Computed values

* Al2OTeCl2 (space group Pmmn), at 1 GPa: r²SCAN theoretical bandgap energy 0.00 eV
* Nb2Si3V2 (space group C2/m, monoclinic): HSE ΘD (elastic) 488.9 K
* Ga2Hf3 (space group P4/mbm, tetragonal): GGA-PBEsol minimum optical phonon frequency ω_min at the Γ point (imaginary modes negative) 82.06 cm-1
* BaLa2S5Zn (space group I4/mcm, tetragonal): r²SCAN cell volume per atom 24.3 A^3/atom [measured: volume 24.20 Å³/atom (diffraction)]
* K2NbS4V (space group P-6m2, hexagonal): TM formation enthalpy -1.22 eV per atom
* ordered Si0.3Ge0.7 (space group I-4m2, tetragonal): HSE theoretical Eg^dir 0.931 eV
* Ir3Mn (space group Cmcm, orthorhombic): HSE (remark: doubtful: it includes the strain energy of another functional's geometry) formation enthalpy -0.10 eV per atom
* Ba3ZnAs2O (space group P4/mmm): mTASK hole conductivity effective mass (directional harmonic mean) 0.435 m0, median photon energy of the optical transitions 5.973 eV
* Ca2F2Li2STe (space group P4mm, tetragonal): r²SCAN+rVV10 cell volume per atom 17.5 A^3/atom
* Al7As2P5 (space group R3m, rhombohedral): GGA-PBEsol hole conductivity effective mass (directional harmonic mean) 0.393 m0
* SrCaPd2Al6 (space group Amm2): r²SCAN formation enthalpy -0.57 eV per atom
* Ag6CdMg5 (space group Immm, orthorhombic): r²SCAN cell volume per atom 18.1 A^3/atom
* SnSr3Te4 (space group Pmm2, orthorhombic), +2% uniaxial deformation along [001], cell otherwise fixed: PET-OMat-S (machine-learned potential) E(ε) − E(0) 2.246 meV atom⁻¹, longitudinal stress in uniaxial tension (+) or compression (−) 0.959 GPa
* Co3Ga (space group Fm-3m, cubic): r²SCAN+SOC electronic density of states near the Fermi level (within about 0.2 eV) 0.828 states/eV per atom, maximum atom-resolved spin moment 2.066 Bohr magnetons, maximum magnitude of the site-projected orbital moment 0.098 Bohr magnetons
* Ag2Co4MoTi (space group P-4m2, tetragonal): HSE theoretical bandgap energy 0.00 eV
* Mg2PbSe4Sn (space group P2/m, monoclinic): HSE cell volume per atom 24.4 A^3/atom
* Fe2Si (space group P-3m1, trigonal): HSE net spin moment 1.47 μB per atom
* Se2Ti (space group P63/mmc, hexagonal): r²SCAN+rVV10 electronic density of states near the Fermi level (within about 0.2 eV) 0.284 states/eV per atom
* Br6K2LiSc (space group I4/m, tetragonal): r²SCAN a-axis lattice constant 7.349 Å, c lattice constant 10.96 Å, calculated density 3.419 g/cm^3, average nearest-neighbor distance 2.803 Å
* Ba2CoNPt (space group P4/mmm, tetragonal), at 4 GPa: PBEsol+DMFT largest persistent d-electron local moment in the paramagnet 1.650 Bohr magnetons, maximum instantaneous local moment of a d shell 1.971 Bohr magnetons
* Ir2CoAl4 (space group P4/mmm), on the lattice of Cu2CoAl4: r²SCAN average nearest-neighbor distance 2.485 Å, average distance from the Ir site to its 8 nearest neighbors 2.490 Å
* CoF6Ti (space group Fm-3m, cubic): PBEsol+DMFT largest persistent d-electron local moment in the paramagnet 2.902 Bohr magnetons, maximum instantaneous local moment of a d shell 2.920 Bohr magnetons
* B6Nb5 (space group Cmmm, orthorhombic): GGA-PBEsol electronic density of states near the Fermi level (within about 0.4 eV) 0.282 states/eV per atom
* Cu2MnPt (space group P4/mmm, tetragonal), at 10 GPa: r²SCAN (remark: doubtful: differences from other cells or methods may come from unequal k-meshes, smearings or other settings) element-resolved orbital moment for the most magnetic element 0.012 Bohr magnetons